At the r²SCAN level, CuLaSe2 (C2/m) shows a volume of 26.0 Å^3/atom. In experiments on CuLaSe2 (P21/c), the volume is 23.06 Å³/atom (diffraction).
At the rVV10 level, InCaSCl (R3m) shows a volume of 27.9 Å^3/atom.
According to PBEsol, TlSe-type thallium indium telluride has a volume of 31.5 Å^3/atom. In the lab, it shows a volume of 32.38 Å³/atom (diffraction).
At the LDA level, Sc2SSe2 (Immm) (external pressure of 2 GPa) shows a volume of 20.7 Å^3/atom.
According to N12, ordered AlP0.5As0.25Sb0.25 (Amm2) has a volume of 22.4 Å^3/atom.
According to r²SCAN, VTaGe4 (C2/m) (at 5 GPa) has a volume of 14.9 Å^3/atom.
According to TPSSh, SnSrNa2Br6 (R3) has a volume of 34.3 Å^3/atom.
According to PBEsol, Cs2RbAsF6 (Fm-3m) (+0.8% uniaxial strain along [110]) has a volume of 20.8 Å^3/atom.
At the PBEsol level, AlNaAsH (P63mc) (+1% uniaxial strain parallel to [11-20]) shows a volume of 18.5 Å^3/atom.
According to PET-OMat-S (machine-learned potential), BeZn4S3Te2 (R3m) (-2% biaxial strain in the (10-10) plane) has a volume of 22.1 Å^3/atom.
According to SevenNet-l3i5 (machine-learned potential), GaIrTiMg (F-43m) has a volume of 15.0 Å^3/atom.
At the HSE06 level, AuBa2N (R-3m) shows a volume of 28.6 Å^3/atom.
According to r²SCAN, ordered PbS0.5Se0.5 (R-3m) has a volume of 28.0 Å^3/atom.
At the r²SCAN level, InCdCaNaBr6 (R3) shows a volume of 32.1 Å^3/atom.
According to SevenNet-l3i5 (machine-learned potential), Ta4CN (P-3m1) has a volume of 13.8 Å^3/atom.
According to r²SCAN, VMnInF6 (P312) has a volume of 16.6 Å^3/atom.
At the PBEsol level, CuFe3 (P63/mmc) shows a volume of 10.7 Å^3/atom.
According to r²SCAN+rVV10, Ga2CaS3Se (P1) has a volume of 23.4 Å^3/atom.
According to r²SCAN, AlNaNH (P63mc) has a volume of 11.3 Å^3/atom.
According to PET-OMat-S (machine-learned potential), cadmium diarsenide (I4122) (-2.4% uniaxial strain parallel to [110]) has a volume of 26.2 Å^3/atom.
According to rVV10, In2Pb2STe4 (R3m) has a volume of 32.7 Å^3/atom.
At the PET-MAD-S 1.6 (machine-learned potential) level, Ba4H4At3Cl (I4mm) shows a volume of 30.6 Å^3/atom.
According to PBEsol, Mo2V5 (I4/mmm) (external pressure of 10 GPa) has a volume of 13.0 Å^3/atom.
According to LDA+U, CsCaInBr2Cl4 (C2) has a volume of 33.4 Å^3/atom.
At the HSE06 level, InBNP (P3m1) shows a volume of 13.7 Å^3/atom.
At the HSEsol+SOC level, PtRuMoTi (Ama2) shows a volume of 14.6 Å^3/atom.
At the PBEsol level, MgTiZr2C (P4/mmm) shows a volume of 17.6 Å^3/atom.
According to AM05+SOC, AuZrBeLi (F-43m) has a volume of 15.0 Å^3/atom.
According to r²SCAN+D3(BJ), Cd2Ge (Fm-3m) has a volume of 22.8 Å^3/atom.
At the r²SCAN+SOC level, InGaTe (P3m1) (-1% uniaxial strain along [0001]) shows a volume of 27.4 Å^3/atom.
At the PBEsol level, KCaBiI6 (P312) (+1.6% biaxial strain in the (0001) plane) shows a volume of 45.6 Å^3/atom.
According to PBEsol, IrHfGe (P-6m2) has a volume of 16.2 Å^3/atom.